EuGe2 (P6/mmm) by DFT (PBE) (remark: doubtful) → density of states within about 0.2 eV of the Fermi energy 0.372 states/eV per atom, electron spin polarization in an energy window around EF 16.67 %
B2NAs (P-6m2), on the lattice of B2NP by r2SCAN meta-GGA → density of states within about 0.2 eV of the Fermi energy 0.002 states/eV per atom
BaMnPAs (#139), -0.8% biaxial strain in the (110) plane by DFT (PBEsol) (remark: doubtful) → density of states within about 0.2 eV of the Fermi energy 0.440 states/eV per atom, energy relative to the unstrained structure 1.469 meV per atom
body-centered tetragonal In, at 1 GPa by RPBE → density of states within about 0.2 eV of the Fermi energy 0.468 states/eV per atom, mean Fermi velocity ⟨vF⟩ 14.36 10⁵ m/s
TaMoCo6 (#187) by revPBE → density of states within about 0.2 eV of the Fermi energy 0.981 states/eV per atom
PbGe (#216) by DFT (PBE) → density of states within about 0.2 eV of the Fermi energy 0.165 states/eV per atom, mean Fermi velocity ⟨vF⟩ 8.111 10⁵ m/s
ordered Hf0.5Ti0.5VN2 (#10), +1% biaxial strain in the (001) plane by DFT (PBE) → density of states within about 0.2 eV of the Fermi energy 0.527 states/eV per atom
Ag4PdNiSn2 (#6) by LAK → density of states within about 0.2 eV of the Fermi energy 0.436 states/eV per atom
AgCo2Al6 (P4/mmm), at 4 GPa by r2SCAN meta-GGA → density of states within about 0.2 eV of the Fermi energy 0.564 states/eV per atom
NiPdSi2 (#4), +4.5% biaxial strain in the (100) plane by r2SCAN meta-GGA → density of states within about 0.2 eV of the Fermi energy 0.220 states/eV per atom
Rb5Hg3 (#156), on the lattice of Rb5Ag3 by DFT (PBEsol) → density of states within about 0.2 eV of the Fermi energy 0.619 states/eV per atom
ordered NbAs0.25P0.75 (#25), +1.5% uniaxial strain along [010] by WC (remark: doubtful) → density of states within about 0.2 eV of the Fermi energy 0.139 states/eV per atom
BaSrNbTiO6 (P4mm) by revPBE → density of states within about 0.2 eV of the Fermi energy 0.198 states/eV per atom
rock-salt VH by r2SCAN meta-GGA → density of states within about 0.2 eV of the Fermi energy 0.764 states/eV per atom, mean Fermi velocity ⟨vF⟩ 2.866 10⁵ m/s
V2O5 (#139) by optB88-vdW → density of states within about 0.2 eV of the Fermi energy 0.314 states/eV per atom
Cu3PSb (Pmm2) by SCAN (remark: doubtful) → density of states within about 0.2 eV of the Fermi energy 0.334 states/eV per atom
ZrNbO4 (P-4m2) by revTPSS (remark: doubtful: the average over energy may be far from the value at the Fermi level itself, and can even change the other way) → density of states within about 0.2 eV of the Fermi energy 0.633 states/eV per atom
Ba2FeNbO6 (#123), +3.6% uniaxial strain along [001] by AM05+U (remark: not the ground state) → density of states within about 0.2 eV of the Fermi energy 0.048 states/eV per atom, electron spin polarization in an energy window around EF 9.45 %, largest local magnetic moment (spin contribution) 4.249 μB
WMoCo6 (P-6m2), at 20 GPa by DFT (PBEsol) → density of states within about 0.2 eV of the Fermi energy 0.995 states/eV per atom, largest local magnetic moment (spin contribution) 0.000 μB, electron spin polarization in an energy window around EF 1.73 %
RuPtNi2Si4 (#6), +1.5% uniaxial strain along [100] by DFT-LDA → density of states within about 0.2 eV of the Fermi energy 0.320 states/eV per atom
WTiC (R3m), on the lattice of ZrTiC by DFT (PBE) → density of states within about 0.2 eV of the Fermi energy 0.664 states/eV per atom, mean Fermi velocity ⟨vF⟩ 2.474 10⁵ m/s, direction-averaged ωp 2.657 eV, bare in-plane plasma frequency ωp,ab 2.515 eV, Drude plasma frequency for light polarized along c 2.920 eV, direction-averaged resistivity scaling figure of merit (ρ0λ) 18.01 10⁻¹⁶ Ω m²
RuIrNi (#107), on the lattice of RuCoNi by LAK → density of states within about 0.2 eV of the Fermi energy 1.010 states/eV per atom, mean Fermi velocity ⟨vF⟩ 4.725 10⁵ m/s
Rb3Sr (#221) by DFT-LDA → density of states within about 0.2 eV of the Fermi energy 1.105 states/eV per atom, mean Fermi velocity ⟨vF⟩ 4.475 10⁵ m/s
Bh-ordered CoPt by LAK → density of states within about 0.2 eV of the Fermi energy 0.805 states/eV per atom, mean Fermi velocity ⟨vF⟩ 4.384 10⁵ m/s, electron spin polarization in an energy window around EF -67.72 %, largest local magnetic moment (spin contribution) 2.147 μB [experiment: CoPt (P4/mmm): ordered moment = 1.7 μB (for Co, on a powder)]
epsilon-Fe, +1.12% shear strain between [1-100] and [11-20] by DFT (PBE) → density of states within about 0.2 eV of the Fermi energy 1.138 states/eV per atom, mean Fermi velocity ⟨vF⟩ 3.915 10⁵ m/s, energy relative to the unstrained structure 0.737 meV per atom, shear stress σs 2.046 GPa
WNbO4 (#65), +1.5% biaxial strain in the (001) plane by rev-vdW-DF2 → density of states within about 0.2 eV of the Fermi energy 0.507 states/eV per atom, energy relative to the unstrained structure 8.143 meV per atom, mean in-plane stress (negative in compression) 7.686 GPa
LaRu3Si2 (P6/mmm), on the lattice of ThRu3Si2 by SCAN → density of states within about 0.2 eV of the Fermi energy 0.847 states/eV per atom
KLaZrNbO6 (#216), at 2.5 GPa by DFT (PBEsol) → density of states within about 0.2 eV of the Fermi energy 0.238 states/eV per atom
TaFe3 (#225) by r2SCAN meta-GGA → density of states within about 0.2 eV of the Fermi energy 0.625 states/eV per atom, mean Fermi velocity ⟨vF⟩ 4.273 10⁵ m/s, electron spin polarization in an energy window around EF 20.64 %, largest local magnetic moment (spin contribution) 2.793 μB
MnFe (#123) by DFT (PBE) (remark: doubtful: the run may have ended in a false, metastable or unconverged electronic or spin state) → density of states within about 0.2 eV of the Fermi energy 1.569 states/eV per atom, mean Fermi velocity ⟨vF⟩ 3.084 10⁵ m/s
Sr2TiNbO6 (P4/mmm) by rev-vdW-DF2 → density of states within about 0.2 eV of the Fermi energy 0.201 states/eV per atom
TiSn2Se6 (#148) by vdW-DF2 → density of states within about 0.2 eV of the Fermi energy 0.659 states/eV per atom